Measurements on N2 (Pa-3) find an optical gap of 8.5 eV (film, 6 K, VUV absorption). According to HSE06+D3, N (nitrogen) (#63) (under 1.5 GPa) has a theoretical energy band gap of 9.1 eV.